DFT-PBEsol predicts that tetragonal ZrCoSi (P4/nmm) has a volume per atom of 14.6 Å^3/atom.
PBEsol+DMFT gives tetragonal Ti2Au (I4/mmm) a maximum long-time d-shell magnetic moment in the paramagnetic phase of 0.092 μ_B, a largest unscreened (instantaneous) d-shell local moment of 1.663 μ_B and a quasiparticle mass renormalisation of 1.166.
Measurements on MgTiO3 (R-3) find a Debye temperature of 687 K (from elastic constants, from the density and sound velocities measured by Liebermann). DFT-PBEsol predicts that lithium niobate-type MgTiO3 has an elastic-constant Debye temperature TD of 713.0 K.
In experiments on ZnSnO3 (R3c), the band gap is 3.4 eV. DFT-HSE06 gives LiNbO3-type ZnSnO3 (R3c) a computed minimum direct energy gap of 3.151 eV.
DFT-PBEsol gives monoclinic HfZr5C (Cm) a polycrystalline longitudinal sound velocity of 4.869 km/s, a polycrystalline transverse sound velocity of 2.621 km/s and an elastic-constant Debye temperature TD of 319.4 K.
DFT-r2SCAN predicts that monoclinic Cu2ZnSiS2Se2 (C2) has a harmonic average of the effective mass of holes over crystal directions of 0.474 m0.
DFT-PBEsol predicts that orthorhombic Nb3CoIr2Al6 (Cmmm) has a volume per atom of 14.5 Å^3/atom.
DFT-r2SCAN gives Li5NBr2 (Immm) (at 4 GPa) a longest N–neighbour distance in the first coordination sphere of 1.901 angstrom and a relative change in volume ΔV/V0 of -10.85 %.